Task: estimate the HSE06 hybrid DFT result for the neutral P vacancy (next to 1 Al and 3 Ga) in AlGa5N4P2 (space group P3, trigonal) (36 atoms per supercell).
Answer: theoretical widest gap near the Fermi level 1.565 eV and theoretical gap between filled and empty levels 0.000 eV

Task: estimate the HSE06 hybrid DFT result for neutral interstitial O in PtCa6O8 (space group Fm-3m, cubic) (30 atoms per supercell).
Answer: theoretical widest gap near the Fermi level 3.345 eV and theoretical gap between filled and empty levels 3.345 eV

Task: estimate the PBE0 result for a Cl substitutional on I (site 1 of 2) in PbBa4SeI2 (space group P2/m, monoclinic) (1-in-8 replacement) (remark: doubtful).
Answer: theoretical widest gap near the Fermi level 0.846 eV and theoretical gap between filled and empty levels 0.846 eV

Task: estimate the PBEsol0 result for neutral interstitial Ti in TiGeO4 (space group Cm, monoclinic) (36 atoms per supercell).
Answer: theoretical widest gap near the Fermi level 2.197 eV and theoretical gap between filled and empty levels 1.854 eV

Q: What does r2SCAN+rVV10 give for a Sn substitutional on Ge (site 3 of 6) in Ge6SSeTe4 (space group P3m1, trigonal) (doped with 16.7% tin)?
A: The theoretical widest gap near the Fermi level is 0.245 eV and the theoretical gap between filled and empty levels is 0.245 eV.

Task: estimate the DFT-LDA result for Al substituting for Cd in CdPdPt2O6 (space group Cmmm) (1 in 4).
Answer: theoretical widest gap near the Fermi level 0.543 eV and theoretical gap between filled and empty levels 0.000 eV

Task: estimate the HSE06 hybrid DFT result for the neutral Bi vacancy in BiAgSrSe3 (space group P21/m, monoclinic) (24 atoms per supercell).
Answer: theoretical widest gap near the Fermi level 1.963 eV and theoretical gap between filled and empty levels 0.000 eV

Q: What does HSE06 hybrid DFT give for a Pb substitutional on Ge (next to 1 Al and 3 Ge) in AlGeP (space group P3m1, trigonal) (1-in-8 replacement)?
A: The theoretical widest gap near the Fermi level is 0.735 eV and the theoretical gap between filled and empty levels is 0.735 eV.

Q: What does DD-PBE0 give for SiN2 (space group Pa-3)?
A: The theoretical widest gap near the Fermi level is 6.949 eV and the theoretical gap between filled and empty levels is 6.949 eV.

Experimentally, MgO2 (Pa-3) has an optical gap of 4.41 eV (nanostructure, UV-Vis absorption).
Task: estimate the GW (G₀W₀@r2SCAN) result for MgO2 (space group Pa-3).
Answer: theoretical widest gap near the Fermi level 7.951 eV and theoretical gap between filled and empty levels 7.951 eV

Q: What does optB86b-vdW give for Ga substituting for Sn in SnSb2Te4 (space group R-3m) (25% Ga)?
A: The theoretical widest gap near the Fermi level is 0.203 eV and the theoretical gap between filled and empty levels is 0.000 eV.

Q: What does PBE0 give for the neutral Fe vacancy in Fe2TiBa3O9 (space group P-3m1, trigonal) (30 atoms per supercell) (remark: doubtful)?
A: The theoretical widest gap near the Fermi level is 0.397 eV and the theoretical gap between filled and empty levels is 0.000 eV.

Q: What does HSE06 hybrid DFT give for Fe substituting for Cu in CuSbTe (space group Pnma) (1 in 8)?
A: The theoretical widest gap near the Fermi level is 0.410 eV, the theoretical gap between filled and empty levels is 0.410 eV, the net spin moment of the cell is 3 μB and the largest spin moment on one atom is 3.005 μB.

Experiment gives undoped MgSiP2 (chalcopyrite, I-42d) a band gap of 2.34 eV (UV-vis-NIR transmittance).
Task: estimate the GGA-PBEsol result for Pd substituting for Si in chalcopyrite MgSiP2 (space group I-42d) (1 in 16) (remark: doubtful: the moment doesn't fit the electron count, so bands are partly filled on this k-mesh).
Answer: theoretical widest gap near the Fermi level 0.322 eV and theoretical gap between filled and empty levels 0.000 eV

Q: What does DD-r2SCANH+SOC give for GaNa5Ge2 (space group P21/m, monoclinic)?
A: The theoretical widest gap near the Fermi level is 0.660 eV and the theoretical gap between filled and empty levels is 0.660 eV.

Q: What does rVV10 give for a Si substitutional on As in InAsS3 (space group Pnma, orthorhombic) (1-in-8 replacement)?
A: The theoretical widest gap near the Fermi level is 0.836 eV and the theoretical gap between filled and empty levels is 0.000 eV.

Q: What does PBE0 give for the neutral N vacancy (2-fold site) in LaRbSiC4N8 (space group I-4, tetragonal) (30 atoms per supercell)?
A: The theoretical widest gap near the Fermi level is 3.187 eV, the theoretical gap between filled and empty levels is 2.287 eV, the net spin moment of the cell is 1 μB and the largest spin moment on one atom is 0.200 μB.

Task: estimate the HSE06 hybrid DFT result for neutral interstitial Fr in Ni3Fr2S4 (space group Fmmm, orthorhombic) (36 atoms per supercell) (remark: doubtful: the run may have ended in a false, metastable or unconverged electronic or spin state).
Answer: theoretical widest gap near the Fermi level 2.334 eV and theoretical gap between filled and empty levels 0.000 eV

Measurements on undoped Zn2RbBO3Cl2 (R32) find an optical gap of 6.25 eV (UV absorption edge).
Q: What does HSE06 hybrid DFT give for a Cd substitutional on Zn in Zn2RbBO3Cl2 (space group R32, rhombohedral) (doped with 12.5% cadmium)?
A: The theoretical widest gap near the Fermi level is 5.269 eV and the theoretical gap between filled and empty levels is 5.269 eV.

Q: What does r2SCAN meta-GGA give for Si substituting for P (site 3 of 3) in Ga2Al4P3As3 (space group Cm) (1 in 6)?
A: The theoretical widest gap near the Fermi level is 1.391 eV and the theoretical gap between filled and empty levels is 0.000 eV.

Q: What does B1WC give for the neutral S vacancy (site 4 of 4) in Zn2SSe (space group Pm, monoclinic) (32 atoms per supercell)?
A: The theoretical widest gap near the Fermi level is 2.381 eV and the theoretical gap between filled and empty levels is 2.381 eV.

Q: What does DD-r2SCANH give for a Nb substitutional on Hf in HfMnF6 (space group R-3, rhombohedral) (1-in-4 replacement) (remark: doubtful)?
A: The theoretical widest gap near the Fermi level is 5.879 eV.

In experiments on TiSn2O4 (P42/mbc), the optical gap is 1.5 eV (roughly, the onset of the photovoltage, at an unstated temperature, by surface photovoltage spectroscopy, on a powder).
Q: What does HSE06 hybrid DFT give for a Fe substitutional on Sn in TiSn2O4 (space group P42/mbc, tetragonal) (1-in-8 replacement)?
A: The theoretical widest gap near the Fermi level is 1.946 eV, the theoretical gap between filled and empty levels is 1.946 eV, the net spin moment of the cell is 4 μB and the largest spin moment on one atom is 3.399 μB.

Task: estimate the HSE06 hybrid DFT result for the neutral Se vacancy (next to 2 Cd and 2 Zn) in ZnCd3SSe3 (space group Amm2, orthorhombic) (32 atoms per supercell).
Answer: theoretical widest gap near the Fermi level 1.687 eV and theoretical gap between filled and empty levels 1.687 eV

Task: estimate the HSE06 hybrid DFT result for a neutral Zn-on-Te antisite (site 1 of 2) in Zn7S5Te2 (space group Cm) (28-atom cell).
Answer: theoretical widest gap near the Fermi level 0.954 eV and theoretical gap between filled and empty levels 0.954 eV

Task: estimate the DFT-LDA result for a neutral Cd-on-Zn antisite defect in ZnCdMg2O4 (space group Cm, monoclinic) (32 atoms per supercell).
Answer: theoretical widest gap near the Fermi level 0.930 eV and theoretical gap between filled and empty levels 0.930 eV

Q: What does HSE06 hybrid DFT give for a neutral S-on-Ge antisite (site 4 of 8) in Ge8SSe3Te4 (space group Pm) (32-atom cell)?
A: The theoretical widest gap near the Fermi level is 0.444 eV and the theoretical gap between filled and empty levels is 0.444 eV.

Q: What does PBEsol0 give for a vanadium substitutional on Ta in TaHoBa2O6 (space group Fm-3m, cubic) (1-in-4 replacement) (remark: doubtful)?
A: The theoretical widest gap near the Fermi level is 3.868 eV and the theoretical gap between filled and empty levels is 3.868 eV.

Task: estimate the GGA-PBEsol result for MnRbO2 (space group P-1, triclinic) (remark: not the ground state).
Answer: theoretical widest gap near the Fermi level 0.557 eV and theoretical gap between filled and empty levels 0.557 eV

Task: estimate the B3PW91 result for neutral interstitial O in LuYLa4O9 (space group Cm, monoclinic) (30 atoms per supercell).
Answer: theoretical widest gap near the Fermi level 5.503 eV and theoretical gap between filled and empty levels 5.503 eV

Task: estimate the GGA-PBEsol result for SrCaMnSe3 (space group Cmcm) (remark: not the ground state).
Answer: theoretical widest gap near the Fermi level 0.576 eV and theoretical gap between filled and empty levels 0.576 eV

Task: estimate the OFR2 result for TiZr2Hf2S10 (space group Cm, monoclinic).
Answer: theoretical widest gap near the Fermi level 0.656 eV and theoretical gap between filled and empty levels 0.656 eV